crystal; space group; case; functional; remark; result; observed
w-BN(101̄0) slab; P6₃mc; t_film = 11.0 Å; WC; -; electron affinity 2.69 eV; BN (cubic, F-43m): electron affinity = -0.3 eV
Cs2Se; Pnma; (001) surface, 10.7 Å film; PBEsol; -; ionization energy 2.82 eV; -
In₆Al; C2/m; neutral interstitial indium (Inᵢ), 35-atom simulation cell; PBE; -; largest shift of a host atom 0.607 Å; -
Sn2Ge2SeS7; -; sheet; PBEsol; doubtful; hole mass (harmonic mean over directions) 0.399 m_e; -
hexagonal Na₃Sb; P6₃/mmc; -; HSE06; -; calculated band gap 1.09 eV; band gap = 1.1 eV (α)
Cd₂MoWO₈; P2; neutral vacant oxygen site (Va_{O}) (site 1 of 4), 24-atom cell, chemical potentials of the pure elements; PBE; -; formation energy 3.56 eV; -
rock salt ScSb(001) slab; Fm3̄m; t_film = 14.7 Å; PBE; -; "mean distance to the nearest neighbour 2.899 Å; distance between the film's outermost nuclei 12.03 Å; shortest distance between two atoms 2.838 Å"; -
SnGeBi₄Te₈; P1̄; bromine substituting for tellurium (Br_{Te}) (site 2 of 4), substitution level 1/16; rVV10; -; "calculated widest gap near the Fermi level 0.464 eV; calculated gap between filled and empty levels 0.000 eV"; -
zinc-blende InP; F-43m; -; PBE+D4; -; "calculated widest gap near the Fermi level 0.474 eV; calculated gap between filled and empty levels 0.474 eV"; band gap = 1.34 eV (zinc blende, 300 K)
cubic BAs; F-43m; (110) surface, 21.9 Å film; HSE06@PBE; -; calculated band gap 1.01 eV; BAs (cubic, F-43m): band gap = 2.1 eV (single crystal, (110) face, approximate, interior of cleaved surface, p-type, possible tip-induced band bending, scanning tunnelling spectroscopy)
alpha-MoSi₂(001) slab; I4/mmm; t_film = 11.7 Å; PBE; -; work function 4.45 eV; MoSi2 (I4/mmm): work function = 4.5 eV
AlVC₂; P6₃mc; neutral hydrogen interstitial defect (Hᵢ), 32-atom simulation cell; HSEsol; -; "calculated gap between filled and empty levels 0.000 eV; largest spin moment on one atom 0.899 μB"; -
CoNiCu; P3m1; neutral Co-on-Ni antisite, 27-atom cell, from the pure elements; PBEsol; -; formation energy 0.04 eV; -
GaAl3PAs3; R3m; Zn substituting for Ga, 1 in 4; PBEsol; -; "calculated widest gap near the Fermi level 1.239 eV; calculated gap between filled and empty levels 0.000 eV"; -
Si; Ia-3; -; PBE; -; volume 18.5 Å³ per atom; volume = 18.26 Å³/atom (diffraction)
Cd₆S₅Se; P3m1; silver substituting for cadmium (Ag_{Cd}) (site 3 of 6), 16.7% Ag doping; revPBE; doubtful; "net spin moment of the cell 0.027 μB; largest spin moment on one atom 0.010 μB"; -
ZrTiPt₂Si₂(100) slab; Pmn2₁; t_film = 3.9 Å; LDA; doubtful: it includes the strain energy of another functional's geometry; surface energy 2.56 J/m²; -
TiMoSi₂(100) slab; Pmn2₁; t_film = 5.9 Å; r2SCAN; -; work function 4.46 eV; -
Be3ZnO4; Amm2; -; PBE+D3; -; calculated smallest direct gap 3.535 eV; -
wurtzite SnC; -; -; PBE; -; "lattice constant a 3.591 Å; lattice constant c 5.880 Å; density 6.610 g/cm³; mean distance to the nearest neighbour 2.199 Å; mean distance from Sn to its 4 nearest neighbours 2.201 Å"; -
Ta2VS6; -; sheet; r2SCAN; doubtful; ionization energy 6.02 eV; -
Hf₂TiS₆; C2/m; sheet, number of layers: 2; PBE+D3(BJ); -; ionization energy 6.13 eV; -
ZnCl2; R-3m; sheet, 4 layers; r2SCAN+rVV10; -; electron affinity 3.21 eV; -
PtCuAl₄; I422; neutral vacant aluminum site (Va_{Al}), 24-atom simulation cell; PBEsol; -; "mean outward shift of the defect site's first shell of neighbours -0.021 Å; largest shift of a host atom 0.185 Å"; -